Computed values

Measurements on CdP2 (P43212) find a band gap of 2.02 eV (single crystal, 293 K). When cadmium diphosphide (I4122) is calculated with r²SCAN, the calculated band gap is 1.0 eV.

When MnFe2Ni (R-3m) is calculated with HSE, the density of states within about 0.2 eV of the Fermi level is 0.374 states/eV per atom, the spin polarisation near the Fermi level is -39.80 % and the largest spin moment on one atom is 3.933 μB.

We ran MACE-MPA-0 (machine-learned potential) on YScCu6 (P4/mmm) and found that its volume is 15 Å³ per atom.

We ran GGA-PBEsol on Au2AgIn (P4/mmm) and found that its lowest optical phonon at the zone centre (negative if imaginary) is 41.99 cm⁻¹, its resistivity from phonons at 300 K (in the basal plane) is 9.236 μΩ cm, its resistivity from phonons at 300 K (along c) is 10.05 μΩ cm and its electrons' mean free path at 300 K is 10.52 nm.

We ran r2SCAN+D3(BJ) on In2Ga2S3Se (P3m1) (at 3 GPa) and found that its volume is 23 Å³ per atom.

When YScAs2 (R-3m) is calculated with GGA-PBEsol, the volume is 22 Å³ per atom.

We ran GGA-PBEsol on Ta2MoC2Si (I4mm) and found that its lowest optical phonon at the zone centre (negative if imaginary) is 92.48 cm⁻¹.

When Cd3HgSb4As4 (R3m) is calculated with r²SCAN, the lowest optical phonon at the zone centre (negative if imaginary) is 34.84 cm⁻¹.

We ran r2SCAN+D3(BJ) on TaPtS3Se (P3m1) and found that its density of states within about 0.2 eV of the Fermi level is 0.672 states/eV per atom.

When ottemannite (tin sesquisulfide) (Pnma) (+1% uniaxial strain along [010]) is calculated with HSE, the longest distance from S to its first shell of neighbours is 2.686 Å and the mean transverse strain is -0.540 %.

When LaLuZrGa2 (I-4m2) is calculated with GGA-PBEsol, the lowest optical phonon at the zone centre (negative if imaginary) is 82.71 cm⁻¹.

When Hf2ZrCN2 (P3m1) (+1.5% uniaxial strain along [11-20]) is calculated with GGA-PBEsol, the density of states within about 0.2 eV of the Fermi level is 0.270 states/eV per atom, the energy relative to the unstrained cell is 3.427 meV/atom and the uniaxial stress, positive in tension is 6.153 GPa.

Experiment gives unstrained NiSi2 (Fm-3m) a plasma energy of 4.6 eV (Drude fit to optical constants). We ran BEEF-vdW on fluorite-type nickel disilicide (+3% uniaxial strain along [110], other dimensions held) and found that its density of states within about 0.2 eV of the Fermi level is 0.317 states/eV per atom, its mean Fermi velocity is 6.837 10⁵ m/s, its Drude plasma energy (mean over directions) is 5.796 eV, its resistivity times mean free path, ρλ (mean over directions) is 12.01 10⁻¹⁶ Ω m², its energy relative to the unstrained cell is 7.518 meV/atom and its uniaxial stress, positive in tension is 5.761 GPa.

We ran vdW-DF-cx on ZrPbO4 (Cmmm) and found that its formation energy is -2.2 eV per atom.

When YFe2Si2 (I4/mmm) is calculated with WC, the density of states within about 0.2 eV of the Fermi level is 0.944 states/eV per atom.

We ran r2SCAN+rVV10 on AgTeF6 (Fm-3m) (+2.4% biaxial strain in the (111) plane, other dimensions held) and found that its density of states within about 0.2 eV of the Fermi level is 0.198 states/eV per atom.

When MgIn2HfO6 (R3) (-4.5% uniaxial strain along [11-20]) is calculated with GGA-PBEsol (remark: without LO-TO splitting), the highest zone-center phonon is 669 cm⁻¹.

When BaAu2GaGe (I-4m2) (-1.5% biaxial strain in the (110) plane) is calculated with r²SCAN (remark: without LO-TO splitting), the highest zone-center phonon is 172 cm⁻¹.

When CsRb5Au2Br4 (C2/m) is calculated with DSH+SOC, the calculated smallest direct gap is 4.763 eV.

When Pd3Al (I4/mmm) is calculated with rev-vdW-DF2, the density of states within about 0.2 eV of the Fermi level is 0.487 states/eV per atom and the mean Fermi velocity is 5.064 10⁵ m/s.

We ran r²SCAN on MgZnGeSeS3 (P1) and found that its shear modulus (Hill average) is 23.83 GPa, its Young's modulus (Hill average) is 60.13 GPa, its highest zone-centre vibration of the computed cell is 378.7 cm⁻¹, its energy of mixing from MgZnGeS4 and MgZnGeSe4 in the I-4 structure is 3.166 meV/atom, its Poisson's ratio (Hill average) is 0.262 and its longitudinal speed of sound in a polycrystal is 4.568 km/s.

We ran HISS on ordered Be2Zr0.5Ti0.5 (Immm) (-1% biaxial strain in the (001) plane) and found that its density of states within about 0.2 eV of the Fermi level is 0.348 states/eV per atom.

We ran DFT-LDA on Zr3Ti3SiAs2 (P-62m) and found that its density of states within about 0.2 eV of the Fermi level is 0.437 states/eV per atom.

When ScGe2TaO6 (Amm2) is calculated with PET-OMAD-S (machine-learned potential) (remark: without LO-TO splitting), the highest zone-center phonon is 743 cm⁻¹.

We ran TPSS on AgGaGeO4 (I-4) and found that its calculated band gap is 1.2 eV.

When CuAgIn2Se4 (I-4) is calculated with DFT-LDA, the volume is 25 Å³ per atom.

When BaYF5 (P4/mmm) (-1.5% biaxial strain in the (001) plane) is calculated with r²SCAN, the calculated smallest direct gap is 7.330 eV.

We ran r2SCAN+D3(BJ) on PtSeTe (P-3m1) (-2.25% uniaxial strain along [1-100]) and found that its mean transverse strain is 1.044 %.

When Sn2Ge2SeTe3 (R3m) is calculated with r2SCAN+rVV10, the formation energy is -0.2 eV per atom.

When CoPt2Ni2 (I4mm) is calculated with r²SCAN, the formation energy is -0.1 eV per atom.

When chalcopyrite copper gallium diselenide (I-42d) is calculated with PET-MAD-S 1.6 (machine-learned potential), the mean lattice thermal conductivity at 300 K is 6.295 W/(m K), the lattice thermal conductivity across the c axis at 300 K is 6.125 W/(m K), the lattice thermal conductivity along the c axis at 300 K is 6.633 W/(m K) and the mean lattice thermal conductivity at 300 K with a single isotope of each element is 6.338 W/(m K).

When Zn7Al (P-6m2) is calculated with WC, the density of states within about 0.2 eV of the Fermi level is 0.260 states/eV per atom.